| Compound | Symmetry | Case | Theory | Result | observed |
|---|---|---|---|---|---|
| Al$_{3}$GaP$_{2}$As$_{2}$ | #25 | under an applied pressure of 1.5 GPa | r2SCAN50 | theoretical smallest direct gap 4.157 eV | - |
| Ag2Al2SSe3 | C2 | +1.2% uniaxial strain along [100] | r2SCAN+rVV10 | theoretical smallest direct gap 1.976 eV | - |
| GeSi3O8 | Cmmm | - | evGW0@r2SCAN | theoretical smallest direct gap 7.379 eV | - |
| 1T-hafnium diselenide | - | +1% strain applied along the [0001] axis | sX-LDA | theoretical smallest direct gap 1.779 eV | unstrained HfSe2 (1T, P-3m1): smallest direct gap 2.02 eV (reflectivity) |
| Mg$_{2}$STe | #156 | (0001) biaxial strain, ε = +2.25% | DFT (PBEsol) | theoretical smallest direct gap 1.565 eV | - |
| TaLiN$_{2}$ | #122 | - | HSE06 hybrid DFT | theoretical smallest direct gap 3.496 eV | - |
| chalcostibite copper antimony disulfide | - | -0.8% strain applied along the [010] axis | HSE06 hybrid DFT | theoretical smallest direct gap 1.772 eV; energy relative to the unstrained cell 0.351 meV/atom; uniaxial stress, positive in tension -0.674 GPa | unstrained CuSbS2 (Pnma): smallest direct gap 1.6 eV (300 K, optical absorption) |
| KLaSeTe | R3m | - | r2SCAN meta-GGA | theoretical smallest direct gap 2.587 eV | - |